First-principles data

1. wurtzite BeTe (space group P63mc), external pressure of 4 GPa: PBEsol (remark: without LO-TO splitting) ω_max(Γ) 548 cm^-1; vs experiment: BeTe (F-43m): highest zone-centre phonon = 461 cm⁻¹ (film, Raman scattering)
2. famatinite (Cu3SbS4), biaxial ε∥ = +2.4%, (100) plane: r2SCAN (remark: without LO-TO splitting) ω_max(Γ) 306 cm^-1; vs experiment: Cu3SbS4 (I-42m): highest zone-centre phonon = 344 cm⁻¹ (film, Raman)
3. cubic AlN (space group F-43m), external pressure of 3 GPa: PBEsol (remark: without LO-TO splitting) ω_max(Γ) 665 cm^-1; vs experiment: AlN (F-43m): highest zone-centre phonon = 646 cm⁻¹ (film, infrared spectroscopic ellipsometry)
4. rhombohedral CdZn4Se2Te3 (space group R3m), -2% [1-100] uniaxial strain: HSE06 (remark: without LO-TO splitting) ω_max(Γ) 224 cm^-1
5. trigonal Ti3MoGe2 (space group P-3m1): PBEsol (remark: without LO-TO splitting) ω_max(Γ) 306 cm^-1
6. rhombohedral Na2SrPbBr6 (space group R3): PBEsol (remark: without LO-TO splitting) ω_max(Γ) 153 cm^-1
7. tetragonal TiCoSi (space group P4/nmm): SevenNet-l3i5 (machine-learned potential) (remark: without LO-TO splitting) ω_max(Γ) 394 cm^-1
8. stannite BeCu2SnSe4: PET-OMat-S (machine-learned potential) (remark: without LO-TO splitting) ω_max(Γ) 472 cm^-1
9. monoclinic SrV2O6 (space group C2/m): r2SCAN (remark: without LO-TO splitting) ω_max(Γ) 930 cm^-1
10. B19 MoRh, +4.5% shear, axes [100] and [001]: PBEsol (remark: without LO-TO splitting) ω_max(Γ) 239 cm^-1
11. MgCd2Hg2Te5 (space group R3m), +2% biaxial strain in the (0001) plane, other dimensions held: PBEsol (remark: without LO-TO splitting) ω_max(Γ) 242 cm^-1
12. CaLa2O4 (space group Fd-3m): PBEsol (remark: without LO-TO splitting) ω_max(Γ) 478 cm^-1
13. orthorhombic Sr2Mg3O5 (space group Immm), +0.8% [001] uniaxial strain: r2SCAN (remark: without LO-TO splitting) ω_max(Γ) 586 cm^-1
14. rhombohedral SrCaPI (space group R3m): r2SCAN (remark: without LO-TO splitting) ω_max(Γ) 244 cm^-1
15. orthorhombic InGa2AuAs4 (space group Pmm2): PBEsol (remark: without LO-TO splitting) ω_max(Γ) 248 cm^-1
16. FrPtH (space group Cmcm): r2SCAN (remark: without LO-TO splitting) ω_max(Γ) 1634 cm^-1